DFT results

TiSiC2 (P63mc) was studied in DFT (PBE), where its formation energy per atom equals -0.13 eV/atom.
Within PET-MAD-S 1.6 (machine-learned potential), wurtzite SiGe (+2% [1-100] uniaxial strain) (remark: without LO-TO splitting) is found to have a highest phonon wavenumber at q = 0 (without LO–TO splitting) of 411 cm^-1. As measured, Si0.5Ge0.5 (diamond-type random alloy, Fd-3m) has a highest zone-centre phonon of 490 cm⁻¹ (film, 300 K, Raman scattering).
Within SevenNet-l3i5 (machine-learned potential), In2AgKSe4 (I-4) (under an applied pressure of 8 GPa) is found to have an average volume per atom of 23.9 Å³/atom.
Within r2SCAN+D3(BJ), Al4As3Sb (P3m1) is found to have a calculated band-gap energy of 1.05 eV.
W2O3Te3 (Cmm2) (under an applied pressure of 4 GPa) was studied in LAK, where its calculated band-gap energy equals 0.00 eV.
Within DFT (r2SCAN), SnPbF4 (C2221) ((010) plane strained biaxially by +2%) is found to have a cell length a of 7.252 Å, a cell length b of 7.208 Å, a unit-cell parameter c of 8.347 Å, a ρ_calc of 6.118 g/cc, a nearest-neighbor distance averaged over all atoms of 2.201 Å and a distance from tin to the closest atom in its first coordination shell of 2.102 Å. Experimentally, unstrained SnPbF4 (tetragonal, P4/nmm) has a density of 6.57 g/cm³ (X-ray density).
SnCd2Se2Te (P3m1) (under an applied pressure of 1.5 GPa) was studied in DFT (r2SCAN), where its mean density of states in a window of roughly ±0.2 eV centred on EF equals 0.110 states/eV per atom.
Sn2AlLiO6 (Pmm2) was studied in SevenNet-l3i5 (machine-learned potential), where its lowest optical phonon frequency at Γ (imaginary shown as negative) equals -276.6 cm^-1.
Within revPBE, MoAs (I41md) is found to have a mean density of states in a window of roughly ±0.2 eV centred on EF of 0.687 states/eV per atom and a mean Fermi speed of 3.537 10⁵ m/s.
MoVSSe3 (P3m1) was studied in r2SCAN+rVV10, where its net magnetization equals 0.16 Bohr magnetons per atom.
Within DFT (PBE), TiTaC2 (P4/mmm) (+2.4% [100] uniaxial strain) is found to have an average volume per atom of 10.9 Å³/atom.
NaBiS2 (Cmmm) was studied in DFT (PBE), where its average volume per atom equals 24.3 Å³/atom.
Within rSCAN, Ba2ZrPbO6 (P4/mmm) is found to have an effective mass of electrons of 0.22 m0.
Within DFT (LDA), MoSeS (P-6m2) ((0001) plane strained biaxially by +0.75%) is found to have an effective mass of electrons of 0.69 m0.
Within DFT (PBE), CuScS2 (P3m1) is found to have a directionally averaged hole effective mass (harmonic mean) of 0.493 m0.
Within r2SCAN+rVV10, Sn2S3Se (Pmc21) (-1% [010] uniaxial strain) is found to have a calculated band-gap energy of 1.02 eV.
A sheet of SnPtSe4 was studied in DFT (PBEsol), where its valence band maximum below the vacuum level equals 5.94 eV.
Within DFT (PBEsol), TaBiCa2O6 (I4/m) (remark: doubtful: it includes the strain energy of another functional's geometry) is found to have a formation energy per atom of -2.48 eV/atom.
Sn2CO6 (C222) was studied in DFT (PBE), where its cell length a equals 5.471 Å, its cell length b equals 9.140 Å, its unit-cell parameter c equals 6.071 Å, its ρ_calc equals 3.779 g/cc, its nearest-neighbor distance averaged over all atoms equals 1.643 Å and its distance from carbon to the closest atom in its first coordination shell equals 1.396 Å.
Within PBE0, TiHfO4 (P4/mmm) is found to have a calculated band-gap energy of 3.54 eV. Experiment gives TiHfO4 (orthorhombic, Pbcn) an optical gap of 3.42 eV (film, as deposited, indirect allowed transition, XPS Hf:Ti 0.48:0.52, optical absorption).
Within optB86b-vdW, AlIn (Cmmm) is found to have a formation energy per atom of 0.20 eV/atom.
Sn4Fe3Ru (R3) was studied in DFT (PBEsol), where its net magnetization equals 0.57 Bohr magnetons per atom.
Within PET-OMAD-S (machine-learned potential), Cd4MgSe2Te3 (Imm2) is found to have a K0 of 43 GPa.
AlBP2 (C2/m) was studied in vdW-DF-C09, where its average volume per atom equals 15.3 Å³/atom.